Calculated properties

Q: What does revTPSS give for tetragonal Bi₂O₂Se (space group No. 139)?
A: The formation energy is -1.06 eV per atom.
In experiments on it, the formation enthalpy is -437.7 kJ/mol (298 K, temperature dependence of measured decomposition pressure).